DFT results

| crystal | symmetry | system | functional | result | experimental value |
|---|---|---|---|---|---|
| chalcopyrite BeCN2 | - | - | LDA | calculated smallest direct gap 3.821 eV | - |
| LiAgAlInS4 | I-4, No. 82 | +0.75% shear strain between [001] and [100] | HSE06 | calculated smallest direct gap 3.078 eV; energy relative to the unstrained cell 0.114 meV/atom; shear stress 0.220 GPa | - |
| C2H6Hg | P21/c, No. 14 | at 1.5 GPa | HSE06+D3 | calculated smallest direct gap 5.138 eV | - |
| La3CuSnSe7 | P63 | -1% biaxial strain in the (0001) plane | PBEsol | calculated smallest direct gap 1.171 eV | - |
| Cd2AlBiO6 | R3 | on the lattice of Cd2GaBiO6 | r²SCAN | calculated smallest direct gap 0.589 eV | - |
| LuTaO4 | Cmc21, No. 36 | +3% uniaxial strain along [001] | PBE0 | calculated smallest direct gap 6.054 eV | - |
| SiN | Pnnm, No. 58 | - | HSE06 | calculated smallest direct gap 3.394 eV; shear modulus (Hill average) 96.23 GPa; Young's modulus (Hill average) 244.0 GPa; Poisson's ratio (Hill average) 0.268; longitudinal speed of sound in a polycrystal 10.39 km/s; transverse speed of sound in a polycrystal 5.850 km/s | - |
| orthorhombic CdP2 | - | at 1 GPa | HSE06 | calculated smallest direct gap 2.486 eV; hole mass (harmonic mean over directions) 0.550 m_e | CdP2 (P43212) at ambient pressure: band gap = 2.06 eV (single crystal, 300 K) |